DFT results

formula  space group  theory  result  lab value
CuGaBr4  P-42c  hybrid DFT (HSE06)  calculated least direct gap 3.31 eV  -
CoAl2  Fm-3m  DFT (PBEsol)  density 4.26 g/cm³; states at Fermi level 0.65 per eV per atom  -
tetragonal AgInSe2  -  r²SCAN+rVV10  mean electron effective mass 0.07 m_e  -
Mg(SeCN)2  C2/m  r²SCAN, of the electrons alone, at long wavelengths  birefringence 0.425; refractive index 1.858  -
Nb2Mo2O11  C2/m  r²SCAN+D4  static dielectric constant 16  -
CeRhSn  P-62m  DFT (r2SCAN)  formation energy -0.9 eV/atom  -
BiPO4  P3_221  r²SCAN+rVV10  volume 15 Å³/atom  volume = 15.08 Å³/atom (diffraction)
SnNBr  Pmmn  r²SCAN+rVV10  calculated Kane energy of the transition across the least direct gap 0.88 eV; calculated height of the onset of absorption above the band gap 0.77 eV  -
K6Na(AsF6)7  P-3  r²SCAN+rVV10  net magnetic moment 0.0 μB/atom  -
Ge2As2Se5  P-3m1  optB86b-vdW  calculated band gap 0.5 eV  -
Li2BeSi  R3m  DFT (r2SCAN)  density 1.53 g/cm³; cohesive energy 3.09 eV/atom  -
YSbO4  P2/c  DFT (r2SCAN)  mean electron effective mass 0.50 m_e  -